* trigonal barium nickel palladium oxide (Ba2NiPdO6) [#164]: PBEsol volume 14 Å³ per atom
* tetragonal HfZrCN [#109]: HISS volume 12 Å³ per atom
* rhombohedral zinc oxide (ZnO) [#160]: PET-OMAD-S (machine-learned potential) volume 12 Å³ per atom [lab value: ZnO (P63mc): volume = 11.90 Å³/atom (293 K, diffraction)]
* trigonal ordered SnW0.5Mo0.5S4 [#156]: rVV10 volume 21 Å³ per atom